Simulation summary

At the hybrid DFT (HSE06) level, Ca3Al3N5 (P-1) shows a calculated minimum direct band gap of 3.96 eV, a density of 3.11 g/cm3 and an energy above the lowest-energy combination of other phases of -7 meV per atom.
According to hybrid DFT (HSE06), YSb3Te6 (P2_1/m) has a calculated minimum direct band gap of 0.80 eV.
When BeTe (F-43m) is measured, the smallest direct gap is 4.1 eV (298 K). At the hybrid DFT (HSE06) level, BeTe (F-43m) shows a calculated minimum direct band gap of 4.48 eV.
At the hybrid DFT (HSE06) level, Hg2ZnS3 (Cmc21) shows a calculated minimum direct band gap of 1.29 eV.
At the DFT (r2SCAN) level, VLaN3 (P1) shows a calculated minimum direct band gap of 1.29 eV.
Experimentally, SnNiZr (F-43m) has a smallest direct gap of 1.0 eV (half-Heusler, single crystal, optical reflectivity with Kramers-Kronig analysis). According to hybrid DFT (HSE06), half-Heusler SnNiZr has a calculated minimum direct band gap of 1.23 eV.
According to r2SCAN+U, Ca2FeCrO5 (Pnma) has a calculated minimum direct band gap of 1.73 eV.
According to hybrid DFT (HSE06), Li2MnSiS4 (I-4) has a calculated minimum direct band gap of 4.05 eV.
In experiments on In2Zn2S5 (P63mc), the optical gap is 2.5 eV (hexagonal, 300 K, from fundamental absorption edge). According to hybrid DFT (HSE06), In2Zn2S5 (P6_3mc) has a calculated minimum direct band gap of 0.86 eV.
According to r2SCAN+U, Ho3WO7 (C2221) (remark: 4f levels left out) has a calculated minimum direct band gap of 1.54 eV.
At the hybrid DFT (HSE06) level, AlNaP2S6 (P-31c) shows a calculated minimum direct band gap of 3.94 eV.
At the hybrid DFT (HSE06) level, Ag2CuTaTe4 (P-42m) shows a calculated minimum direct band gap of 2.23 eV and a calculated Eg (with SOC) of 1.65 eV.
At the hybrid DFT (HSE06) level, Mn3Se2S4 (Pbca) shows a calculated minimum direct band gap of 1.97 eV.
At the hybrid DFT (HSE06) level, V2Ba3O7 (I4/mmm) shows a calculated minimum direct band gap of 2.28 eV, a density of 6.23 g/cm3 and an energy above the lowest-energy combination of other phases of 71 meV per atom.
According to HSEsol, CdAg2GeTe4 (I-4) has a calculated minimum direct band gap of 0.83 eV, a calculated Eg (with SOC) of 0.57 eV, a density of 6.08 g/cm3 and an energy above the lowest-energy combination of other phases of -10 meV per atom.
In the lab, Bi2O2(TeO3) (Aem2) shows a band gap of 3.21 eV. According to hybrid DFT (HSE06), Bi2O2(TeO3) (Aem2) has a calculated minimum direct band gap of 3.36 eV.